DFT results

crystal	symmetry	case	method	remark	result	observed
TaCl4 (tantalum tetrachloride)	C2/m, monoclinic	-	AK13	-	computed widest gap in the density of states around E_F 1.576 eV; computed energy separation between the highest filled and lowest empty states 1.576 eV	-
TaNbN2	P3m1	O substituting for N (site 3 of 8), 12.5% O	r2SCAN meta-GGA	-	N(E) within ~0.4 eV of E_F 0.256 states/eV per atom	-
Cu2NiRu	R3m, rhombohedral	(11-20) surface plane, d_slab = 3.9 Å	DFT (PBEsol)	-	average nearest-neighbor distance ⟨d_NN⟩ 2.395 angstrom; film thickness (nucleus to nucleus) 2.430 angstrom; minimum nearest-neighbour distance 2.307 angstrom	-
Pb4SSe2Te	P4/mmm	(110) surface, 12.3 Å film	HSE06 hybrid DFT	-	average nearest-neighbor distance ⟨d_NN⟩ 2.866 angstrom; film thickness (nucleus to nucleus) 9.901 angstrom; minimum nearest-neighbour distance 2.682 angstrom	-
Sn3TaS4Se4	P2/m, monoclinic	I dopant on a Se site (next to 3 Sn), on 1 of 8 sublattice sites	HSE06+D3(BJ)	-	substitution energy E_sub 0.18 eV	-
CoSi (cobalt monosilicide)	Pnma, orthorhombic	(100) surface plane, d_slab = 10.6 Å	PBEsol+SOC	-	N(E) within ~0.2 eV of E_F 0.732 states/eV per atom; largest local magnetic moment (spin contribution) 0.777 μB; maximum on-site orbital magnetic moment (absolute value) 0.030 μB	-
LaZn2As2	P-3m1	(10-11) surface, 9.7 Å film	r2SCAN meta-GGA	-	average nearest-neighbor distance ⟨d_NN⟩ 2.582 angstrom; film thickness (nucleus to nucleus) 7.225 angstrom; minimum nearest-neighbour distance 2.392 angstrom	-
Al2Y3	P4/mbm, tetragonal	-	r2SCAN meta-GGA	-	unit cell dimension a 7.941 angstrom; c lattice constant 4.258 angstrom	-
ZnAuNi2	-	(100) surface slab, thickness: approx. 8 Å, indexing: ordered cell, substitution: Pt for outermost Au	HSE06 hybrid DFT	doubtful: the cells may be in different spin or electronic states, so their differences needn't come from the stated change	N(E) within ~0.2 eV of E_F 0.307 states/eV per atom	-
BeMgSe2	P3m1, trigonal	(11-20) surface plane, d_slab = 7.8 Å	r2SCAN meta-GGA	-	surface energy 0.33 J m⁻²	-
SnAgNb4C2	P-6m2, hexagonal	(11-20) surface plane, d_slab = 4.8 Å	DFT-LDA	-	N(E) within ~0.2 eV of E_F 0.730 states/eV per atom	-
Ni3Fe3Mn2	P4mm, tetragonal	-	r2SCAN+rVV10	-	N(E) within ~0.4 eV of E_F 0.625 states/eV per atom; spin polarization near E_F -48.56 %; largest local magnetic moment (spin contribution) 3.641 μB	-
K3ZnH5	I4/mcm	-	r2SCAN+D3(BJ)	-	volume per atom 16.6 A^3/atom	volume 17.83 Å³/atom (diffraction)
Nb3N2	R-3c, rhombohedral	neutral N vacancy defect, 40-atom simulation cell, Nb-rich chemical potentials	DFT (PBEsol)	-	energy of formation -0.13 eV	-
HfGaS	P4/nmm	neutral S interstitial, 48-atom cell	r2SCAN+D3(BJ)-ATM	-	N(E) within ~0.4 eV of E_F 0.240 states/eV per atom	-
Ge3SeTe2	P3m1, trigonal	-	PET-MAD-S 1.6 (machine-learned potential)	-	C44 32.08 GPa; ν_H 0.207; longitudinal sound velocity v_l (polycrystalline) 3.281 km s⁻¹; isotropic aggregate V_S 1.994 km s⁻¹; θ_D from elastic constants 220.2 K	-
Zn4Sc2MgCa	R-3m, rhombohedral	-	DFT (PBEsol)	-	minimum optical phonon frequency ω_min at the Γ point (imaginary modes negative) 81.46 cm-1	-
Rh3Cr	Pm-3m, cubic	-	WC	-	N(E) within ~0.4 eV of E_F 1.052 states/eV per atom; spin polarization near E_F 33.22 %; largest local magnetic moment (spin contribution) 1.783 μB	-
MoV2Si	P42/mmc, tetragonal	-	PET-OMat-S (machine-learned potential)	-	bulk modulus 201 GPa	-
Nb2HfTe6	C2/m, monoclinic	two-dimensional (2D) nanosheet, 1L nanosheet	DFT-LDA	-	N(E) within ~0.2 eV of E_F 0.730 states/eV per atom	-
ZnCd4Se2Te3	Imm2, orthorhombic	(010) surface plane, d_slab = 8.8 Å	DFT (PBEsol)	-	surface energy 0.29 J m⁻²	-
Bi2CdBa2	Cmc21, orthorhombic	-	MACE-MPA-0 (machine-learned potential)	-	E_form -0.75 eV per atom	-
PdAuIn2	-	(110) film, about 12 Å thick, with Ag for the outermost In	DFT (PBEsol)	-	work function φ 4.88 eV	-
AuCo2Sc4	R-3m, rhombohedral	(0001) surface plane, d_slab = 21.3 Å	r2SCAN meta-GGA	-	work function φ 2.73 eV	-